Calculated properties

Mg2BaAs2 (space group No. 70) | PET-OMAD-S (machine-learned potential) | mean lattice thermal conductivity at 300 K: 0.933 W/(m K) | mean lattice thermal conductivity at 300 K with a single isotope of each element: 0.940 W/(m K)
ZnMg2O3 (space group No. 156) | PET-OMat-S (machine-learned potential) | mean lattice thermal conductivity at 300 K: 31.59 W/(m K) | lattice thermal conductivity across the c axis at 300 K: 38.89 W/(m K) | lattice thermal conductivity along the c axis at 300 K: 16.98 W/(m K) | mean lattice thermal conductivity at 300 K with a single isotope of each element: 33.93 W/(m K)
monoclinic ZrO2, -3.6% uniaxial strain along [010] | PET-OMat-S (machine-learned potential) | mean lattice thermal conductivity at 300 K: 8.919 W/(m K) | mean lattice thermal conductivity at 300 K with a single isotope of each element: 8.996 W/(m K) [experimental value: unstrained ZrO2 (monoclinic, P21/c): thermal conductivity 7.1 W/(m K) (ceramic, 298 K)]
ordered Mg0.5Zn0.5Se (space group No. 115), 4 + 4 superlattice | PET-OMAD-S (machine-learned potential) | mean lattice thermal conductivity at 300 K: 8.773 W/(m K) | lattice thermal conductivity across the c axis at 300 K: 9.927 W/(m K) | lattice thermal conductivity along the c axis at 300 K: 6.465 W/(m K) | mean lattice thermal conductivity at 300 K with a single isotope of each element: 9.163 W/(m K)
Al2GaPAs2 (space group No. 119) | r²SCAN | mean lattice thermal conductivity at 300 K: 36.28 W/(m K) | lattice thermal conductivity across the c axis at 300 K: 40.48 W/(m K) | mean lattice thermal conductivity at 300 K with a single isotope of each element: 36.85 W/(m K)
zinc-blende CdSe (space group No. 216) | PET-OMat-S+D3(BJ) (machine-learned potential) | mean lattice thermal conductivity at 300 K: 8.756 W/(m K) | mean lattice thermal conductivity at 300 K with a single isotope of each element: 9.072 W/(m K) [experimental value: CdSe (P63mc): thermal conductivity 9 W/(m K) (300 K, approximate)]
Ga8SbP7 (space group F-43m) | r²SCAN (remark: doubtful) | mean lattice thermal conductivity at 300 K: 37.26 W/(m K) | mean lattice thermal conductivity at 300 K with a single isotope of each element: 39.11 W/(m K)
c-BN, -1% biaxial strain in the (111) plane | PET-OMAD-S (machine-learned potential) | mean lattice thermal conductivity at 300 K: 899.5 W/(m K) | lattice thermal conductivity across the c axis at 300 K: 903.4 W/(m K) | lattice thermal conductivity along the c axis at 300 K: 891.7 W/(m K) | mean lattice thermal conductivity at 300 K with a single isotope of each element: 1688 W/(m K) [experimental value: unstrained BN (F-43m): thermal conductivity 760 W/(m K) (300 K); unstrained BN (cubic, F-43m): thermal conductivity 6 W/(cm K) (300 K), thermal conductivity 748 W/(m K) (300 K)]
ordered Mg0.5Cd0.5S (space group No. 160) | PET-OMat-S+D3(BJ) (machine-learned potential) | mean lattice thermal conductivity at 300 K: 10.93 W/(m K) | lattice thermal conductivity across the c axis at 300 K: 12.27 W/(m K) | lattice thermal conductivity along the c axis at 300 K: 8.256 W/(m K) | mean lattice thermal conductivity at 300 K with a single isotope of each element: 11.30 W/(m K)
HgMgSeTe (space group No. 160) | GGA-PBEsol (remark: doubtful: two programs disagree under PBEsol) | mean lattice thermal conductivity at 300 K: 2.217 W/(m K) | lattice thermal conductivity across the c axis at 300 K: 2.546 W/(m K) | mean lattice thermal conductivity at 300 K with a single isotope of each element: 2.247 W/(m K)
ferroelectric TaLiO3, at 10 GPa | PET-OMat-S (machine-learned potential) | mean lattice thermal conductivity at 300 K: 10.34 W/(m K) | lattice thermal conductivity across the c axis at 300 K: 9.032 W/(m K) | lattice thermal conductivity along the c axis at 300 K: 12.94 W/(m K) | mean lattice thermal conductivity at 300 K with a single isotope of each element: 10.36 W/(m K) [experimental value: TaLiO3 (R3c) at ambient pressure: thermal conductivity 4.2 W/(m K) (single crystal), thermal conductivity 4.04 W/(m K) (single crystal, manufacturer's value)]
zircon-type VYO4 | r²SCAN | mean lattice thermal conductivity at 300 K: 9.316 W/(m K) | lattice thermal conductivity across the c axis at 300 K: 8.194 W/(m K) | lattice thermal conductivity along the c axis at 300 K: 11.56 W/(m K) | mean lattice thermal conductivity at 300 K with a single isotope of each element: 9.327 W/(m K) [experimental value: thermal conductivity 9.6 W/(m K) (zircon, single crystal, along a, 300 K, undoped), thermal conductivity 8.9 W/(m K) (in the basal plane, 295 K, quasi-one-dimensional flash method), thermal conductivity 12.1 W/(m K) (along c, 295 K, quasi-one-dimensional flash method)]
tetragonal SiS2 | PET-OMAD-S (machine-learned potential) | mean lattice thermal conductivity at 300 K: 8.910 W/(m K) | lattice thermal conductivity across the c axis at 300 K: 8.009 W/(m K) | lattice thermal conductivity along the c axis at 300 K: 10.71 W/(m K) | mean lattice thermal conductivity at 300 K with a single isotope of each element: 9.025 W/(m K)
SiTeS (space group No. 24) | PET-MAD-S 1.6 (machine-learned potential) | mean lattice thermal conductivity at 300 K: 3.671 W/(m K) | mean lattice thermal conductivity at 300 K with a single isotope of each element: 3.763 W/(m K)
BeZnSe2 (space group P3m1), -4.5% uniaxial strain along [0001] | r²SCAN | mean lattice thermal conductivity at 300 K: 23.36 W/(m K) | lattice thermal conductivity across the c axis at 300 K: 25.55 W/(m K) | lattice thermal conductivity along the c axis at 300 K: 18.99 W/(m K) | mean lattice thermal conductivity at 300 K with a single isotope of each element: 25.43 W/(m K)
In2Sc2YN5 (space group No. 166), -2.25% biaxial strain in the (0001) plane | PET-OMAD-S+D3(BJ) (machine-learned potential) | mean lattice thermal conductivity at 300 K: 13.16 W/(m K) | lattice thermal conductivity across the c axis at 300 K: 15.27 W/(m K) | lattice thermal conductivity along the c axis at 300 K: 8.922 W/(m K) | mean lattice thermal conductivity at 300 K with a single isotope of each element: 13.17 W/(m K)